{"compound": "rhombohedral bismuth ferrite", "method": "HSE", "remark": "not the ground state", "maximum spin magnetic moment on a single atom [μ_B]": 4.044, "experiment": "ordered moment = 3.75 μB (R3c, for Fe)"}
{"compound": "GdNi2Al3", "space_group": "P6/mmm", "method": "PBE+U", "maximum spin magnetic moment on a single atom [μ_B]": 6.930}
{"compound": "MgCoO₂", "space_group": "Pmn2₁", "system": "(010)-plane biaxial strain: +1%", "method": "GGA-PBEsol", "maximum spin magnetic moment on a single atom [μ_B]": 2.350, "strain energy Es [meV per atom]": 0.977, "average in-plane stress (tensile positive) [GPa]": 1.462}
{"compound": "NaMnF5", "space_group": "C2/c", "method": "r²SCAN", "maximum spin magnetic moment on a single atom [μ_B]": 2.760}
{"compound": "SbFeO₃", "space_group": "R3c", "method": "LDA+U", "maximum spin magnetic moment on a single atom [μ_B]": 4.061}
{"compound": "Pt₅CoSi₂Ge", "space_group": "Amm2", "method": "revPBE", "remark": "doubtful", "maximum spin magnetic moment on a single atom [μ_B]": 0.346}
{"compound": "Tl₃MnF₆", "space_group": "R3̄", "method": "r²SCAN", "maximum spin magnetic moment on a single atom [μ_B]": 4.590}
{"compound": "NaMnO2", "space_group": "P-1", "system": "at 4.5 GPa", "method": "HSE03", "maximum spin magnetic moment on a single atom [μ_B]": 3.735, "experiment": "NaMnO2 (P-1) at ambient pressure: ordered moment = 2.92 μB (for Mn, neutron powder diffraction)"}
{"compound": "BiMnS3", "space_group": "C2/m", "method": "rev-vdW-DF2", "maximum spin magnetic moment on a single atom [μ_B]": 2.577}
{"compound": "CuFe₂Sb₂O₈", "space_group": "P1̄", "method": "PBE+U", "maximum spin magnetic moment on a single atom [μ_B]": 3.710}
{"compound": "potassium chromium trifluoride", "space_group": "C2/m", "system": "-2.4% biaxial strain parallel to (001), zero out-of-plane strain", "method": "GGA-PBE", "maximum spin magnetic moment on a single atom [μ_B]": 3.710, "strain energy Es [meV per atom]": 8.677, "average in-plane stress (tensile positive) [GPa]": -3.509, "experiment": "KCrF3 (C2/m): ordered moment = 3.34 μB (for Cr, at 10 K, by neutron diffraction, on a polycrystal)"}
{"compound": "LiFeMnO₄", "space_group": "Imma", "method": "PBE+U", "maximum spin magnetic moment on a single atom [μ_B]": 4.270}
{"compound": "SrMnF₄", "space_group": "I4/mcm", "method": "PBEsol+U", "maximum spin magnetic moment on a single atom [μ_B]": 4.727}
{"compound": "Mg₂EuCo₉", "space_group": "P6₃/mmc", "method": "PBE+U", "maximum spin magnetic moment on a single atom [μ_B]": 6.690}
{"compound": "V₅CrO₉F₃", "space_group": "Amm2", "method": "r²SCAN", "maximum spin magnetic moment on a single atom [μ_B]": 2.880}
{"compound": "Ca₂ScCoO₅", "space_group": "Ima2", "method": "r²SCAN", "maximum spin magnetic moment on a single atom [μ_B]": 2.890}
{"compound": "Hf₁₃Cr₆Fe₇", "space_group": "R3̄m", "method": "GGA-PBE", "maximum spin magnetic moment on a single atom [μ_B]": 1.560}
{"compound": "ilmenite TiFeO₃", "space_group": "R3̄", "system": "+1% uniaxial strain parallel to [0001]", "method": "PBE+U", "maximum spin magnetic moment on a single atom [μ_B]": 3.590, "experiment": "unstrained TiFeO3 (ilmenite, R-3): ordered moment = 4 μB (for Fe)"}
{"compound": "FeZnSSe", "space_group": "Cm", "system": "(001)-plane biaxial strain: +0.8%", "method": "vdW-DF-cx", "maximum spin magnetic moment on a single atom [μ_B]": 3.199}
{"compound": "Co₆B₂Sn₅", "space_group": "P6̄2m", "method": "GGA-PBE", "maximum spin magnetic moment on a single atom [μ_B]": 0.000}
{"compound": "EuCd2Ag3", "space_group": "Cmmm", "method": "LDA (VWN)", "maximum spin magnetic moment on a single atom [μ_B]": 6.758}
{"compound": "PbMn2GeO6", "space_group": "P4mm", "method": "rev-vdW-DF2", "maximum spin magnetic moment on a single atom [μ_B]": 2.609}
{"compound": "CdMnTe₂", "space_group": "Cmmm", "method": "GGA-PBEsol", "maximum spin magnetic moment on a single atom [μ_B]": 4.412}
{"compound": "cesium nickel chloride", "space_group": "P6₃/mmc", "system": "-1.2% uniaxial strain parallel to [0001]", "method": "r²SCAN", "maximum spin magnetic moment on a single atom [μ_B]": 1.574, "strain energy Es [meV per atom]": 0.862, "uniaxial tensile stress (negative in compression) [GPa]": -0.718, "experiment": "unstrained CsNiCl3 (P63/mmc): ordered moment = 1.04 μB (for Ni, neutron scattering)"}
{"compound": "TiVO4", "space_group": "I-4m2", "method": "HSE", "maximum spin magnetic moment on a single atom [μ_B]": 0.890}
{"compound": "Ba₃SrCr₄O₁₂", "space_group": "Pmmm", "method": "PBE+U", "maximum spin magnetic moment on a single atom [μ_B]": 2.530}
{"compound": "manganese(II) chloride", "system": "two-dimensional (2D) nanosheet", "method": "r²SCAN", "maximum spin magnetic moment on a single atom [μ_B]": 4.436}
{"compound": "AgFeZrF7", "space_group": "Cmcm", "method": "r²SCAN", "maximum spin magnetic moment on a single atom [μ_B]": 3.720}
{"compound": "ZrVSe₂Te₂", "system": "two-dimensional (2D) nanosheet", "method": "HSE", "maximum spin magnetic moment on a single atom [μ_B]": 1.785}
{"compound": "EuPt₅Sn", "space_group": "R3̄", "method": "PBE+U", "maximum spin magnetic moment on a single atom [μ_B]": 6.670}
{"compound": "Cr₂SnO₆", "space_group": "Aea2", "method": "r²SCAN", "maximum spin magnetic moment on a single atom [μ_B]": 2.230}
{"compound": "WCrO₄", "space_group": "Cmmm", "system": "+0.5% uniaxial strain parallel to [001]", "method": "RPBE", "maximum spin magnetic moment on a single atom [μ_B]": 2.646}